Simulation summary

rSCAN gives an atomically thin sheet of r-BN in R3m, no. 160 (layer number N = 1) an IP of 6.1 eV.
GGA-PBEsol gives the neutral point defect V$_{Ge}$ (3-fold site) in Ge$_{3}$C$_{2}$S$_{2}$ in P3, no. 143 (supercell of 28 atoms) (remark: doubtful: the cells may differ in a second way, such as a distortion that only some of them made, so their differences needn't come from the stated change) a maximum host-atom displacement Δr$_{max}$ of 1.353 Å.
SevenNet-0 (machine-learned potential) predicts that the point defect Al$_{Ge}$ in GeSb$_{2}$Te$_{4}$ in R3m, no. 160 (substitution level 1/4) (remark: doubtful: it includes the strain energy of another functional's geometry) has a substitutional energy of -0.4 eV.
r²SCAN gives Ir$_{2}$CoSi$_{6}$ in Immm, no. 71 a ΔH$_{f}$ of -0.5 eV per atom.
PBE+D3 gives SnZnN$_{2}$ (11-20) in P-6m2, no. 187 (3.6 Å slab) a density of states N(E) averaged over approximately E$_{F}$ ± 0.2 eV of 0.224 states/eV per atom.
PBE+D4 predicts that an atomically thin sheet of GaS in R-3m, no. 166 (layer number N = 1) has a m$_{e}$* of 0.22 m_0.
GGA-PBEsol predicts that Hf$_{2}$GeSi$_{3}$ in C2, no. 5 has a mean atomic volume of 16 Å³ per atom.
r²SCAN predicts that the neutral point defect Al$_{As}$ (site 2 of 2) in Al$_{5}$P$_{2}$As$_{3}$ in Imm2, no. 44 (supercell of 30 atoms) (remark: doubtful: the moment doesn't fit the electron count, so bands are partly filled on this k-mesh) has a M$_{tot}$ per cell of 1.667 μ_B and a maximum site-projected spin moment of 0.168 μ_B.
PET-MAD-S 1.6 (machine-learned potential) gives hexagonal SnTi$_{3}$ a ΔH$_{f}$ of -0.3 eV per atom.
HSE06@PBE predicts that AlGaInSb$_{3}$ in Imm2, no. 44 has a calculated minimum vertical band gap of 0.894 eV.
GGA-PBE predicts that Co$_{2}$EuSi$_{2}$ in I4/mmm, no. 139 has a mean atomic volume of 15 Å³ per atom.
DFT-LDA gives a neutral bismuth-site vacancy in GeBiSbTe4 in R3m, no. 160 (28-atom simulation cell, with respect to the elemental phases) (remark: doubtful: it includes the strain energy of another functional's geometry) an E$_{form}$ of 2.3 eV.
GGA-PBE gives InGa4As2P3 in P1 a m$_{e}$* of 0.07 m_0.
MACE-MPA-0 (machine-learned potential) predicts that the point defect Ga$_{Li}$ in Li in P-3m1, no. 164 (substitution level 1/72) has a substitutional energy of -0.8 eV.
MACE-MPA-0 (machine-learned potential) predicts that L12 Cu$_{3}$Au has a mean atomic volume of 14 Å³ per atom. Experiment gives it a volume of 13.08 Å³/atom (diffraction).
SCAN gives SnGeSi$_{8}$C$_{10}$ in Pm, no. 6 (remark: doubtful: it includes the strain energy of another functional's geometry) an enthalpy of mixing ΔH$_{mix}$ from the R3m end members SnSi$_{4}$C$_{5}$ and GeSi$_{4}$C$_{5}$ of 1.081 meV per atom.
PBE+D3(BJ) predicts that a sheet of Hf2ZrSe4Te2 in C2/m (2 layers) (remark: doubtful) has a density of states N(E) averaged over approximately E$_{F}$ ± 0.2 eV of 0.157 states/eV per atom.
GGA-PBEsol predicts that Ag (111) (7.2 Å slab) has an electron work function of 4.6 eV. When the (111) surface of Ag (Fm-3m) is measured, the work function is 4.46 eV ((111) face).
GGA-PBE predicts that TaC in I4/mmm, no. 139 has a mean atomic volume of 11 Å³ per atom. When TaC (Fm-3m) is measured, the volume is 11.04 Å³/atom (diffraction).
PW91 predicts that Zr$_{2}$SiGe$_{3}$ in Cm, no. 8 has a density of states N(E) averaged over approximately E$_{F}$ ± 0.4 eV of 0.278 states/eV per atom and an enthalpy of mixing ΔH$_{mix}$ from the Cmcm end members ZrGe$_{2}$ and ZrSi$_{2}$ of 13.84 meV per atom.
GGA-PBE gives Al$_{2}$InN$_{3}$ (11-20) in P3m1, no. 156 (9.8 Å slab) a conduction band minimum below the vacuum level of 4.1 eV.
PET-OMAD-S (machine-learned potential) gives the neutral point defect N$_{i}$ in Cu (27 atoms per supercell, pure elements as reference) an E$_{form}$ of 1.9 eV.
optB88-vdW predicts that GeSi$_{3}$ in P2/m, no. 10 has a mean atomic volume of 21 Å³ per atom.
mBJ predicts that Cd$_{2}$Zn$_{2}$S$_{2}$SeTe in Pm, no. 6 has a m$_{e}$* of 0.22 m_0.
DFT-LDA predicts that CoSi$_{2}$ (11-20) in P-3m1, no. 164 (7.0 Å slab) (remark: doubtful: it includes the strain energy of another functional's geometry) has a surface energy γ of 1.7 J/m2.
WC gives rosiaite-type PbSb$_{2}$O$_{6}$ (11-20) (10.8 Å slab) a conduction band minimum below the vacuum level of 4.8 eV.
PET-OMat-S (machine-learned potential) gives Al$_{2}$InP$_{2}$As (11-20) in P3m1, no. 156 (4.0 Å slab) a surface energy γ of 0.5 J/m2.
SevenNet-0 (machine-learned potential) gives TiNiGeSi in Pmn21 a mean atomic volume of 14 Å³ per atom.
r²SCAN gives V$_{2}$CN (110) in P4/mmm, no. 123 (10.3 Å slab) (remark: doubtful: it includes the strain energy of another functional's geometry) a surface energy γ of 1.2 J/m2.
GGA-PBEsol gives an atomically thin sheet of BiSrTe$_{2}$F (remark: doubtful: the k-mesh, or the interpolation on it, may be too coarse) an IP of 5.2 eV.
HSE06@PBE predicts that an atomically thin sheet of GeBi$_{2}$Te$_{4}$ has a calculated width of the largest electronic gap close to E$_{F}$ of 0.826 eV and a calculated HOMO-LUMO gap of 0.826 eV.
PBE+D3(BJ) predicts that an atomically thin sheet of brucite (MgH$_{2}$O$_{2}$) (N = 5 layers) has an IP of 4.5 eV.